Calculations on FeSi-type PdAl (under biaxial strain of +2% in the (001) plane) with MS1 yield a density of states within about 0.2 eV of the Fermi level of 0.255 states/eV per atom, an energy relative to the unstrained cell of 9.666 meV/atom and a mean in-plane stress, positive in tension of 5.351 GPa.
With DFT (PBEsol), we obtain for FrRbAg<sub>2</sub>Te<sub>2</sub> (P-3m1) (pressure: 4.5 GPa) a volume of 30.6 Å³ per atom.
With DFT (r2SCAN), we obtain for CsScS<sub>2</sub> (C2/c) a volume of 36.2 Å³ per atom.
Calculations on Zr<sub>2</sub>Ru (P-3m1) with PET-MAD-S 1.6 (machine-learned potential) (remark: without LO-TO splitting) yield a highest zone-center phonon of 216 cm⁻¹.
Calculations on La<sub>2</sub>TaNb<sub>3</sub>Ir<sub>4</sub> (C222) with hybrid DFT (HSE06) yield a volume of 21.0 Å³ per atom.
With DFT (r2SCAN), we obtain for kesterite-type Cu<sub>2</sub>ZnSnSe<sub>4</sub> (under biaxial strain of -2% in the (001) plane) a volume of 22.7 Å³ per atom. As measured, unstrained Cu2ZnSnSe4 (I-42m) has a volume of 22.93 Å³/atom (diffraction).
With DFT (PBEsol), we obtain for Rb<sub>2</sub>K<sub>2</sub>BeAs<sub>2</sub> (R-3m) (remark: doubtful) a static dielectric constant of 8.5.
Calculations on HfNbMo<sub>6</sub> (P4/mmm) with LDA (VWN) yield a calculated band gap of 0.00 eV.